{"compound": "GaAlB2As4", "space_group": "Pm", "method": "r2SCAN", "calculated band gap [eV]": 0.7}
{"compound": "SrIn2O4", "space_group": "Ama2", "method": "r2SCAN", "calculated band gap [eV]": 1.8, "measured": "SrIn2O4 (tunnel structure, Pnma): band gap 3.6 eV"}
{"compound": "LaOBr", "space_group": "P4/nmm", "method": "WC", "calculated band gap [eV]": 3.7, "measured": "band gap 5.35 eV (powder, diffuse reflectance)"}
{"compound": "BaTiO3", "space_group": "C2221", "method": "HSE06", "calculated band gap [eV]": 3.7, "measured": "BaTiO3 (P4mm): band gap 3.1 eV (bulk)"}
{"compound": "LiYPtSi", "space_group": "F-43m", "method": "PBEsol", "calculated band gap [eV]": 1.1}
{"compound": "HfTeSe", "space_group": "C2/m", "system": "at 6 GPa", "method": "LDA", "calculated band gap [eV]": 0.0}
{"compound": "KCu3SSe", "space_group": "P3m1", "method": "HSE06", "calculated band gap [eV]": 2.5}
{"compound": "Y2ZnIn", "space_group": "P4/mmm", "method": "vdW-DF-cx", "calculated band gap [eV]": 0.0}
{"compound": "PbHfO3", "space_group": "R3c", "method": "HSE12", "calculated band gap [eV]": 4.4, "measured": "PbHfO3 (perovskite, Pbam): band gap 3.4 eV (optical measurement)"}
{"compound": "Rb2InBiBr6", "space_group": "R3", "method": "r²SCAN+SOC", "calculated band gap [eV]": 1.0}
{"compound": "FeB-type HfSi", "system": "sheared by +3.38% between the [010] and [100] axes", "method": "HSE06", "calculated band gap [eV]": 0.0}
{"compound": "HfZrSe3Te", "space_group": "P3m1", "system": "-1% biaxial strain parallel to (0001)", "method": "optPBE-vdW", "calculated band gap [eV]": 0.0}
{"compound": "Cd5S3SeTe", "space_group": "R3m", "method": "HSE06", "calculated band gap [eV]": 0.7}
{"compound": "SnSi2Ge3N8", "space_group": "Pm", "method": "AM05", "calculated band gap [eV]": 2.3}
{"compound": "SrCaBiSbO6", "space_group": "R3", "method": "DD-RSH-CAM", "calculated band gap [eV]": 4.5}
{"compound": "HfZr2TiO8", "space_group": "Cmm2", "method": "HSE06", "calculated band gap [eV]": 4.2}
{"compound": "HfSi3C4", "space_group": "Amm2", "system": "on the lattice of TiSi3C4", "method": "GFN1-xTB (tight binding)", "calculated band gap [eV]": 1.2}
{"compound": "CsLi2P", "space_group": "R-3m", "method": "HSE06", "calculated band gap [eV]": 1.3}
{"compound": "KCaI2Br", "space_group": "P1", "method": "TASK", "calculated band gap [eV]": 6.3}
{"compound": "Na2YBiO4", "space_group": "P2/m", "method": "r²SCAN+D3(BJ)", "calculated band gap [eV]": 2.6}
{"compound": "ZrCuIn", "space_group": "P63mc", "system": "with the lattice vectors of ZrAuIn", "method": "HSE12s", "calculated band gap [eV]": 0.0}
{"compound": "CsRbNa2BrCl3", "space_group": "Cm", "method": "HSE06", "calculated band gap [eV]": 5.4}
{"compound": "Ca2PtGaO6", "space_group": "R-3", "system": "at 4 GPa", "method": "rSCAN", "calculated band gap [eV]": 0.0}
{"compound": "RbSbO2", "space_group": "C2/c", "method": "HSE06", "calculated band gap [eV]": 3.2}
{"compound": "ordered ZnS0.25Se0.75", "space_group": "I-42m", "method": "sX-LDA", "calculated band gap [eV]": 2.5}
{"compound": "CdZn3O4", "space_group": "P-4m2", "method": "r²SCANh", "calculated band gap [eV]": 1.5, "measured": "CdZn3O4 (alloy, P63mc): band gap 2.46 eV (film, near-band-edge luminescence)"}
{"compound": "PdB", "space_group": "Cmcm", "system": "with the lattice vectors of NiB", "method": "HSE06", "calculated band gap [eV]": 0.0}
{"compound": "Ag3Si2", "space_group": "R-3m", "method": "MS-PBEl", "calculated band gap [eV]": 0.0}
{"compound": "Rb2TlI3", "space_group": "Immm", "method": "HSE06", "calculated band gap [eV]": 4.2}
{"compound": "Zn2SiGePAs3", "space_group": "P1", "method": "r²SCAN+D3(BJ)-ATM", "calculated band gap [eV]": 1.2}
{"compound": "Y6AlGaN2", "space_group": "Fm-3m", "system": "sheared by +2.25% between the [110] and [001] axes", "method": "TM", "calculated band gap [eV]": 0.0}
{"compound": "V4WAl", "space_group": "P4/mmm", "method": "r2SCAN", "calculated band gap [eV]": 0.0}